r2SCAN+rVV10 predicts that rock-salt LaP has a formation energy of -1.82 eV atom⁻¹. Measurements on it find a formation enthalpy of -72.2 kcal/mol (NaCl type).
r2SCAN meta-GGA predicts that TaNb2Os4Ir (P2/m) has a formation energy of -0.30 eV atom⁻¹.
HSE06 hybrid DFT gives Cs$_{2}$NaTaS$_{4}$ (Fddd, No. 70) a formation energy of -1.37 eV atom⁻¹.
r2SCAN meta-GGA predicts that NaSi$_{2}$O$_{4}$(OH) (P1, No. 1) has a formation energy of -2.49 eV atom⁻¹.
r2SCAN meta-GGA gives Mn5Au3Ga (C2) a formation energy of -0.29 eV atom⁻¹.
r2SCAN meta-GGA gives SrCuSb$_{2}$ (P4/nmm, No. 129) a formation energy of -0.59 eV atom⁻¹.
r2SCAN+rVV10 predicts that InF (P4/nmm, No. 129) has a formation energy of -1.87 eV atom⁻¹.
r2SCAN meta-GGA predicts that Y2Ir5B4 (Cmmm) has a formation energy of -0.60 eV atom⁻¹.
DFT (PBE) gives SnS (Pm-3m, No. 221) a formation energy of -0.14 eV atom⁻¹. Experiment gives SnS (Pnma) a formation enthalpy of -100 kJ/mol (298 K).
r2SCAN meta-GGA predicts that CeNi$_{3}$Cu$_{2}$ (P6/mmm, No. 191) has a formation energy of -0.21 eV atom⁻¹.
HSE06 hybrid DFT gives SrAlTaO$_{5}$ (C2/c, No. 15) a formation energy of -3.16 eV atom⁻¹.
r2SCAN+U+rVV10 gives Ca$_{4}$CoO$_{5}$ (C2/m, No. 12) a formation energy of -2.85 eV atom⁻¹.
r2SCAN meta-GGA gives zinc-blende GaAs a formation energy of -0.45 eV atom⁻¹. In the lab, GaAs (F-43m) shows a formation enthalpy of -87.8 kJ/mol (at 298 K, by tin solution calorimetry).
r2SCAN meta-GGA predicts that Hf$_{2}$NiAsP (P6$_{3}$/mmc, No. 194) has a formation energy of -1.15 eV atom⁻¹.
r2SCAN meta-GGA predicts that LuBi(BO$_{3}$)$_{2}$ (P-1, No. 2) has a formation energy of -2.65 eV atom⁻¹.
DFT (PBE) gives LiIn$_{2}$AlS$_{5}$ (P2$_{1}$, No. 4) a formation energy of -0.87 eV atom⁻¹.
r2SCAN meta-GGA gives LaMg$_{2}$Ag (R-3m, No. 166) a formation energy of -0.19 eV atom⁻¹.
r2SCAN meta-GGA predicts that Eu$_{2}$(CN$_{2}$)F$_{2}$ (P-3m1, No. 164) has a formation energy of -2.29 eV atom⁻¹.
r2SCAN meta-GGA gives CaMnAs2 (P21/m) a formation energy of -0.90 eV atom⁻¹.
DFT (PBE) predicts that SrPdTe (P63/mmc) has a formation energy of -1.15 eV atom⁻¹.
r2SCAN+U predicts that VSiF$_{6}$ (Fm-3m, No. 225) has a formation energy of -3.27 eV atom⁻¹.
r2SCAN meta-GGA gives LaCo$_{2}$As$_{2}$ (I4/mmm, No. 139) (spin polarization neglected) a formation energy of -0.70 eV atom⁻¹.
r2SCAN+rVV10 predicts that Li$_{3}$AgTe$_{2}$ (Pn-3m, No. 224) has a formation energy of -0.89 eV atom⁻¹.
DFT (PBE) gives Ti$_{3}$Zn$_{2}$ (I4/mmm, No. 139) a formation energy of -0.18 eV atom⁻¹.